Calculated properties

1. monoclinic CrTaTe₄ [P2/m]: rev-vdW-DF2 DOS within ~0.2 eV of EF 0.408 states/eV per atom, electron spin polarization in an energy window around EF -5.91 %, largest single-site spin moment (m_max) 2.667 Bohr magnetons
2. hexagonal Mn₂ZnCoGe₂ [P6̄m2]: GGA-PBEsol average volume per atom 12.6 A^3/atom
3. tetragonal PbAl₂ZrO₆ [P4/mmm]: GGA-PBEsol computed smallest direct gap 2.621 eV
4. orthorhombic ordered Ge₁.₅Si₁.₅N₄ [Imm2], -2% equibiaxial strain in (001): PET-OMAD-S (machine-learned potential) total energy per atom referenced to zero strain 11.55 meV atom⁻¹, average in-plane stress (σxx + σyy)/2 (tensile > 0) -10.40 GPa
5. B2 VRu [Pm3̄m]: GGA-PBE average volume per atom 13.6 A^3/atom; vs measured: volume 13.50 Å³/atom (diffraction)
6. trigonal MoSeS [P3̄m1]: r²SCAN+D3(BJ) average volume per atom 19.1 A^3/atom
7. RuIrNiAl3 [P4mm]: GGA-PBE (ρλ)_c 26.06 10⁻¹⁶ Ω m²
8. Cs2AuCoF6 [Fm-3m], on the lattice of Cs2AgCoF6: GGA-PBEsol DOS within ~0.2 eV of EF 0.984 states/eV per atom, electron spin polarization in an energy window around EF -70.19 %, largest single-site spin moment (m_max) 2.525 Bohr magnetons
9. rhombohedral ScAlO₃ [R3], -1.5% equibiaxial strain in (0001): GGA-PBEsol strain perpendicular to the (0001) plane 1.190 %
10. trigonal Ba₂LaAl₃O₉ [P3̄m1]: PET-OMat-S (machine-learned potential) incompressibility 156 GPa
11. LaGdO2S [P3m1], +3% uniaxial strain along [11-20]: GGA-PBE cell length a 3.972 Å, lattice parameter c 6.762 Å, mass density 6.351 g/cm³, avg. NN distance rNN 2.450 Å, shortest La–neighbor distance in the first coordination shell 2.393 Å, longest La–neighbour distance in the first coordination sphere 2.418 Å
12. GeSe, two-dimensional (2D) nanosheet, ε_biax = +1.5% in plane: GGA-PBE electron affinity χ 3.51 eV